DFT results

Compound & Space group & observed & Theory & Bulk modulus B$_0$ [GPa] \\
\hline
GaAlO3 & Pna21 & - & r²SCAN & 210 \\
AgBiO2 & P21/m & - & r²SCAN+rVV10 & 53 \\
NiSiO3 & C2/c & - & r²SCAN+U & 125 \\
Li$_2$SiS$_3$ & Cmc2$_1$ & - & r²SCAN+rVV10 & 41 \\
Ti$_3$Nb$_3$Sn$_2$ & R32 & - & r²SCAN & 143 \\
Tc$_4$FeAl$_5$ & Pmmm & - & r²SCAN & 176 \\
Na10SrSn12 & I-43m & - & r²SCAN+rVV10 & 24 \\
L12 NbAl$_3$ & - & - & r²SCAN & 134 \\
Hf$_3$SiO & Cmcm & - & r²SCAN & 174 \\
Pd3Pb & Pm-3m & - & r²SCAN & 146 \\
Ca3MnO4 & C2/m & - & r²SCAN & 125 \\
MnAl$_2$O$_4$ spinel & - & bulk modulus 200 GPa (single crystal, Brillouin scattering) & r²SCAN+rVV10 & 203 \\
Fe14CoGa & Cmmm & - & r²SCAN & 176 \\
CaLaMnWO6 & Pc & - & r²SCAN+U & 150 \\
Sr2MgGe3 & Pnma & - & r²SCAN & 40 \\
V$_2$OF$_5$ & P1 & - & r²SCAN & 29 \\
BaMg2O3 & Immm & - & r²SCAN & 117 \\
K$_3$BiO$_3$ & P2$_1$3 & - & r²SCAN+rVV10 & 24 \\
monoclinic trirutile CrTa$_2$O$_6$ & - & - & r²SCAN+U & 170 \\
Zn2PbSiAs4 & I-4 & - & r²SCAN & 64 \\
InAsSe & Pnma & - & r²SCAN+rVV10 & 23 \\
La$_2$ZrO$_5$ & Pnma & - & r²SCAN & 144 \\
Sc$_2$GeAs & Cmcm & - & r²SCAN & 92 \\
YNb$_6$Sn$_6$ & P6/mmm & - & r²SCAN & 125 \\